formula & space group & system & functional & remark & net magnetic moment [μB/atom] & expt. \\
\hline
trigonal CoAuCu intermetallic & P3m1 & under 10 GPa & PW91 & - & 0.0 & - \\
tetragonal mercury nickel fluoride Hg$_2$NiF$_6$ & P4$_2$/mnm & - & r2SCAN meta-GGA & - & 0.2 & - \\
CrFePt2Cd2 & R3m & - & r2SCAN meta-GGA & not the ground state & 1.3 & - \\
TiSi3C3Sn & P3m1 & - & r²SCAN+rVV10 & - & 0.0 & - \\
antiperovskite tetracobalt nitride & - & [111] axis strained uniaxially by +1.6% & DFT-LDA & - & 1.2 & - \\
trigonal magnesium manganese telluride MgMnTe$_2$ & P3m1 & - & DFT (PBEsol) & not the ground state & 1.2 & - \\
monoclinic Fe$_4$Co$_2$PtNi intermetallic & C2/m & - & DFT (PBEsol) & - & 1.8 & - \\
monoclinic NaFeO$_2$ (sodium ferrite) & C2/m & +2.4% (100) biaxial strain & PW91+U & - & 0.0 & unstrained NaFeO2 (R-3m): saturation moment per atom = 1.25 μB (in a saturating field, pulsed-field magnetization to 25 T) \\